DFT results

SOGGA11-X run on Hg₂CuBS₄ (I-4, No. 82) finished: onset of strong absorption (10 per μm) = 3.670 eV, reflectance at 589 nm = 20.33 %, refractive index at 589 nm = 2.643, extinction coefficient at 589 nm = 0.000, refractive index at 193 nm = 2.627, extinction coefficient at 193 nm = 1.001
PET-MAD-S 1.6 (machine-learned potential) run on Pt₂NbHfSi₂ (Pmn2₁, No. 31) finished: formation energy = -1.0 eV per atom
r2SCAN run on InNiCoMg (F-43m, No. 216) (remark: doubtful) finished: formation energy = -0.1 eV per atom
r2SCAN+D3(BJ) run on PbSnO₂ (P2₁/m, No. 11), 2 + 2 superlattice finished: mean distance from Sn to its 4 nearest neighbours = 2.196 Å, mean distance from Pb to its 4 nearest neighbours = 2.349 Å
MGGAC run on LuYH₂ClI₃ (P3m1, No. 156), 1 + 1 superlattice finished: hole mass (harmonic mean over directions) = 1.326 m_e
HISS run on Y₂Si₃Ge₃ (C2/m, No. 12), 2 + 2 superlattice finished: volume = 20 Å³ per atom
MACE-MPA-0 (machine-learned potential) run on HfCo₂Ge₂ (I4/mmm, No. 139) finished: elastic constant C44 = 77.36 GPa, highest zone-centre vibration of the computed cell = 295.0 cm⁻¹, Poisson's ratio (Hill average) = 0.336, longitudinal speed of sound in a polycrystal = 5.050 km/s, transverse speed of sound in a polycrystal = 2.512 km/s, elastic Debye temperature = 343.6 K
MACE-MPA-0 (machine-learned potential) run on Ni₄W (Immm, No. 71) finished: shear modulus (Hill average) = 87.86 GPa, Young's modulus (Hill average) = 231.8 GPa, highest zone-centre vibration of the computed cell = 219.7 cm⁻¹, Poisson's ratio (Hill average) = 0.319, longitudinal speed of sound in a polycrystal = 5.320 km/s, transverse speed of sound in a polycrystal = 2.741 km/s [observed: Ni4W (alloy, Fm-3m): Young's modulus 253 GPa (film, nanoindentation)]